Computed values

Formula & Symmetry & Functional & Result & experiment \\
\hline
chalcopyrite magnesium silicon arsenide & - & hybrid DFT (HSE06) & theoretical direct gap E_g^dir 1.78 eV & optical gap 1.83 eV (at an unstated temperature) \\
K2NiSb2 (potassium nickel antimonide) & No. 65 & DFT (r2SCAN) & largest site-resolved magnetic moment 0.33 μ_B; saturation magnetization 0.00 T; magnitude of the spin polarisation of the Fermi-level density of states 0.0 %; min(E_non-FM) − E_FM -9 meV per magnetic atom & - \\
RbNaTeO3 & No. 173 & DFT-PBE & theoretical energy band gap 3.98 eV & - \\
RhSbO4 & No. 65 & hybrid DFT (HSE06) & theoretical energy band gap 1.03 eV & - \\